DFT results

zinc-blende BP in F-43m by HSE06 => computed VBM–CBM gap 1.96 eV [measured: band gap = 2.1 eV]